DFT results

Within PBEsol, AgScTe2 (#115) (remark: without LO-TO splitting) is found to have an ω_max(Γ) of 232 1/cm.

BaSrSi4 (Immm) was studied in PET-OMat-S (machine-learned potential) (remark: without LO-TO splitting), where its ω_max(Γ) equals 401 1/cm.

Al4N3P (#8) (+2.25% shear strain between [010] and [100]) was studied in r2SCAN (remark: without LO-TO splitting), where its ω_max(Γ) equals 661 1/cm.

Within LDA, AsInS (#11) (+2.4% uniaxial strain along [100]) (remark: without LO-TO splitting) is found to have an ω_max(Γ) of 287 1/cm.

Within rev-vdW-DF2, S2Ta (#166) (+2.25% shear strain between [11-20] and [1-100]) (remark: without LO-TO splitting) is found to have an ω_max(Γ) of 375 1/cm. Experiment gives unstrained S2Ta (2H, P63/mmc) a highest zone-centre phonon of 404 cm⁻¹ (single crystal, 300 K, Raman spectroscopy).

Within HSE06, Sc4RhIn (P4/mmm) (on the lattice of Hf4RhIn) (remark: without LO-TO splitting) is found to have an ω_max(Γ) of 299 1/cm.

MoSi2-type PdTi2 was studied in MACE-MPA-0 (machine-learned potential) (remark: without LO-TO splitting), where its ω_max(Γ) equals 322 1/cm.

CaLaPTe (#160) was studied in LDA (remark: without LO-TO splitting), where its ω_max(Γ) equals 241 1/cm.

BSe (#166) was studied in r2SCAN+rVV10 (remark: without LO-TO splitting), where its ω_max(Γ) equals 1041 1/cm.

Within MACE-MPA-0 (machine-learned potential), SrPdRuGe2 (I-4m2) (remark: without LO-TO splitting) is found to have an ω_max(Γ) of 218 1/cm.

Within GFN1-xTB (tight binding), Cu7Si (#225) (+0.5% uniaxial strain along [110]) (remark: without LO-TO splitting) is found to have an ω_max(Γ) of 165 1/cm.

Within HISS, Ba2O8Sn3 (#12) (-1.5% biaxial strain in the (001) plane) (remark: without LO-TO splitting) is found to have an ω_max(Γ) of 666 1/cm.

Hf2N6Ti3Zr (#12) was studied in r2SCAN (remark: without LO-TO splitting), where its ω_max(Γ) equals 551 1/cm.

Within HSE06, CaSbSn2 (#123) (-4.5% biaxial strain in the (001) plane, other dimensions held) (remark: without LO-TO splitting) is found to have an ω_max(Γ) of 225 1/cm.

Within PBEsol, RbLiCdO2 (P3m1) (remark: without LO-TO splitting) is found to have an ω_max(Γ) of 496 1/cm.

CaWO4 (I41/a) was studied in SevenNet-l3i5 (machine-learned potential) (remark: without LO-TO splitting), where its ω_max(Γ) equals 851 1/cm. In the lab, it shows a highest zone-centre phonon of 910 cm⁻¹ (spontaneous Raman).

Within PET-OMAD-S (machine-learned potential), Ag2AlNa2 (#71) (remark: without LO-TO splitting) is found to have an ω_max(Γ) of 296 1/cm.

Within PBEsol, V2Pt3Zn (P4/mmm) (-1.5% uniaxial strain along [001]) (remark: without LO-TO splitting) is found to have an ω_max(Γ) of 313 1/cm.

Within PET-OMAD-S (machine-learned potential), Mg2Be2SSe3 (P3m1) (remark: without LO-TO splitting) is found to have an ω_max(Γ) of 580 1/cm.

Within SevenNet-l3i5 (machine-learned potential), BaLaNi2P2 (#164) (on the lattice of BaLaNi2As2) (remark: without LO-TO splitting) is found to have an ω_max(Γ) of 204 1/cm.

Within PET-OMat-S (machine-learned potential), C3NbSi2 (#156) (remark: without LO-TO splitting) is found to have an ω_max(Γ) of 825 1/cm.

Within MACE-MPA-0 (machine-learned potential), L12 FePd3 (at 2.5 GPa) (remark: without LO-TO splitting) is found to have an ω_max(Γ) of 214 1/cm.

Fe2GaGe (#225) was studied in r2SCAN (remark: without LO-TO splitting), where its ω_max(Γ) equals 253 1/cm.

ScMnAsO (P4/nmm) was studied in CHGNet 0.3.0 (machine-learned potential) (remark: without LO-TO splitting), where its ω_max(Γ) equals 472 1/cm.

Ag2Hg2Sc2TeS5 (P1) was studied in r2SCAN (remark: without LO-TO splitting), where its ω_max(Γ) equals 359 1/cm.

Within PET-MAD-S 1.6 (machine-learned potential), BaTeI (Immm) (remark: without LO-TO splitting) is found to have an ω_max(Γ) of 180 1/cm.

Within PBEsol, IrMgPbSc (#216) (remark: without LO-TO splitting) is found to have an ω_max(Γ) of 282 1/cm.

Within LDA, Au2CaSe2 (#164) (on the lattice of CaAg2Se2) (remark: without LO-TO splitting) is found to have an ω_max(Γ) of 180 1/cm.

Within r2SCAN+D3(BJ)-ATM, AgAsO4Zn (#82) (remark: without LO-TO splitting) is found to have an ω_max(Γ) of 831 1/cm.

Within PBEsol, C2PSV4 (#187) (remark: without LO-TO splitting) is found to have an ω_max(Γ) of 674 1/cm.

Within optB88-vdW, PtSe6SnTi (#149) (at 1.5 GPa) (remark: without LO-TO splitting) is found to have an ω_max(Γ) of 224 1/cm.

Bi2CeLi3 (#164) (+1.5% biaxial strain in the (10-10) plane, other dimensions held) was studied in PBEsol (remark: without LO-TO splitting), where its ω_max(Γ) equals 361 1/cm.